Task: estimate the r2SCAN meta-GGA result for Ba2Cr3O4Cl2 [I4/mmm] (remark: the magnetic order is undecided).
Answer: maximum atomic magnetic moment μ_max 2.89 μ_B and magnetisation μ_0M 0.00 T

Task: estimate the r2SCAN+rVV10 result for tetragonal CrGeO4 [#109].
Answer: maximum atomic magnetic moment μ_max 1.77 μ_B, magnetisation μ_0M 0.42 T, spin polarization ratio at the Fermi energy (absolute value) 100 % and lowest energy among non-FM spin configurations, referenced to FM 30 meV per magnetic atom

Q: What does r2SCAN+U give for rhombohedral lead iron tantalate [#160]?
A: The maximum atomic magnetic moment μ_max is 3.97 μ_B, the magnetisation μ_0M is 0.00 T and the lowest energy among non-FM spin configurations, referenced to FM is -155 meV per magnetic atom.
When Pb2FeTaO6 (alloy, R3m) is measured, the ordered moment is 3.08 μB (for Fe, 10 K, neutron powder diffraction).

Task: estimate the r2SCAN meta-GGA result for RbKMn2N2 [P4mm].
Answer: maximum atomic magnetic moment μ_max 2.84 μ_B, magnetisation μ_0M 0.00 T, spin polarization ratio at the Fermi energy (absolute value) 0.0 % and lowest energy among non-FM spin configurations, referenced to FM -137 meV per magnetic atom

Q: What does r2SCAN meta-GGA give for tetragonal manganese vanadium oxide MnV2O4 [#141]?
A: The maximum atomic magnetic moment μ_max is 3.91 μ_B, the magnetisation μ_0M is 0.15 T and the lowest energy among non-FM spin configurations, referenced to FM is -48 meV per magnetic atom.
In experiments on MnV2O4 (Fd-3m), the ordered moment is 4.2 μB (for Mn, roughly, at 5 K, by neutron diffraction, on a powder). In experiments on MnV2O4 (spinel, Fd-3m), the saturation moment per atom is 0.293 μB.

Q: What does r2SCAN meta-GGA give for monoclinic potassium iron sulfide K3Fe4S6 [#12]?
A: The maximum atomic magnetic moment μ_max is 3.34 μ_B, the magnetisation μ_0M is 0.00 T and the lowest energy among non-FM spin configurations, referenced to FM is -222 meV per magnetic atom.

Task: estimate the r2SCAN meta-GGA result for cubic calcium copper iron oxide CaCu3Fe4O12 [#204].
Answer: maximum atomic magnetic moment μ_max 3.58 μ_B, magnetisation μ_0M 0.80 T, spin polarization ratio at the Fermi energy (absolute value) 56 % and lowest energy among non-FM spin configurations, referenced to FM 127 meV per magnetic atom

Task: estimate the GGA-PBE result for tetragonal Eu2Zn2S3F2 [#119].
Answer: maximum atomic magnetic moment μ_max 6.66 μ_B, magnetisation μ_0M 0.94 T, spin polarization ratio at the Fermi energy (absolute value) 85 % and lowest energy among non-FM spin configurations, referenced to FM 0.0 meV per magnetic atom

Q: What does r2SCAN+U give for orthorhombic barium copper nickel oxide Ba3CuNiO5 [#59]?
A: The maximum atomic magnetic moment μ_max is 1.62 μ_B, the magnetisation μ_0M is 0.00 T and the lowest energy among non-FM spin configurations, referenced to FM is -390 meV per magnetic atom.

Task: estimate the r2SCAN meta-GGA result for CePt2Si2 [P4/nmm].
Answer: maximum atomic magnetic moment μ_max 0.86 μ_B, magnetisation μ_0M 0.00 T, spin polarization ratio at the Fermi energy (absolute value) 0.0 % and lowest energy among non-FM spin configurations, referenced to FM -17 meV per magnetic atom

Task: estimate the r2SCAN meta-GGA result for Cu2O2(SO4) [C2/c].
Answer: maximum atomic magnetic moment μ_max 0.69 μ_B, magnetisation μ_0M 0.20 T, spin polarization ratio at the Fermi energy (absolute value) 94 % and lowest energy among non-FM spin configurations, referenced to FM 8.2 meV per magnetic atom

Task: estimate the r2SCAN meta-GGA result for monoclinic samarium manganese chromium oxide Sm2MnCrO6 [#14] (remark: 4f moments left out; the magnetic order is undecided).
Answer: maximum atomic magnetic moment μ_max 3.17 μ_B, magnetisation μ_0M 0.10 T and lowest energy among non-FM spin configurations, referenced to FM -15 meV per magnetic atom

Q: What does r2SCAN+U give for LiVTc2O6 [Pnnm]?
A: The maximum atomic magnetic moment μ_max is 1.55 μ_B, the magnetisation μ_0M is 0.00 T and the lowest energy among non-FM spin configurations, referenced to FM is -242 meV per magnetic atom.

Q: What does r2SCAN+U give for MnCrAsO6 [P42nm]?
A: The maximum atomic magnetic moment μ_max is 2.50 μ_B, the magnetisation μ_0M is 0.00 T and the lowest energy among non-FM spin configurations, referenced to FM is -28 meV per magnetic atom.

Q: What does r2SCAN+rVV10 give for hexagonal chromium(III) arsenite [#182]?
A: The maximum atomic magnetic moment μ_max is 2.32 μ_B, the magnetisation μ_0M is 0.00 T and the lowest energy among non-FM spin configurations, referenced to FM is -144 meV per magnetic atom.

Task: estimate the r2SCAN+U result for trigonal nickel titanium tungsten oxide NiTiWO6 [#149].
Answer: maximum atomic magnetic moment μ_max 1.74 μ_B, magnetisation μ_0M 0.00 T and lowest energy among non-FM spin configurations, referenced to FM -4 meV per magnetic atom

Task: estimate the r2SCAN meta-GGA result for K4Cr3O6Cl7 [P-1].
Answer: maximum atomic magnetic moment μ_max 2.34 μ_B, magnetisation μ_0M 0.07 T and lowest energy among non-FM spin configurations, referenced to FM 0.0 meV per magnetic atom

Q: What does r2SCAN meta-GGA give for orthorhombic beryllium chromium vanadium oxide BeCrVO4 [#62]?
A: The maximum atomic magnetic moment μ_max is 2.43 μ_B, the magnetisation μ_0M is 0.00 T and the lowest energy among non-FM spin configurations, referenced to FM is -11 meV per magnetic atom.

Task: estimate the r2SCAN+rVV10 result for MnSn2Te2I2 [R-3m].
Answer: maximum atomic magnetic moment μ_max 4.47 μ_B, magnetisation μ_0M 0.00 T and lowest energy among non-FM spin configurations, referenced to FM -2.9 meV per magnetic atom

Q: What does r2SCAN meta-GGA give for Co4Fe5Ge3O16 [C2]?
A: The maximum atomic magnetic moment μ_max is 3.62 μ_B, the magnetisation μ_0M is 0.97 T and the lowest energy among non-FM spin configurations, referenced to FM is -87 meV per magnetic atom.

Q: What does r2SCAN meta-GGA give for CoCrN2 [P-4m2]?
A: The maximum atomic magnetic moment μ_max is 2.03 μ_B, the magnetisation μ_0M is 0.24 T, the spin polarization ratio at the Fermi energy (absolute value) is 16 % and the lowest energy among non-FM spin configurations, referenced to FM is -155.9 meV per magnetic atom.

Task: estimate the r2SCAN+U result for Fe2O3(OH) [C2/m] (remark: the magnetic order is undecided).
Answer: maximum atomic magnetic moment μ_max 3.95 μ_B, magnetisation μ_0M 0.74 T, spin polarization ratio at the Fermi energy (absolute value) 100 % and lowest energy among non-FM spin configurations, referenced to FM -80 meV per magnetic atom

Task: estimate the r2SCAN meta-GGA result for tetragonal intermetallic La12Ni2Sn3 [#139].
Answer: maximum atomic magnetic moment μ_max 0.12 μ_B, magnetisation μ_0M 0.05 T, spin polarization ratio at the Fermi energy (absolute value) 18 % and lowest energy among non-FM spin configurations, referenced to FM 3 meV per magnetic atom

Q: What does r2SCAN meta-GGA give for monoclinic calcium iron arsenide CaFe5As3 [#11]?
A: The maximum atomic magnetic moment μ_max is 3.15 μ_B, the magnetisation μ_0M is 0.31 T, the spin polarization ratio at the Fermi energy (absolute value) is 15 % and the lowest energy among non-FM spin configurations, referenced to FM is -56 meV per magnetic atom.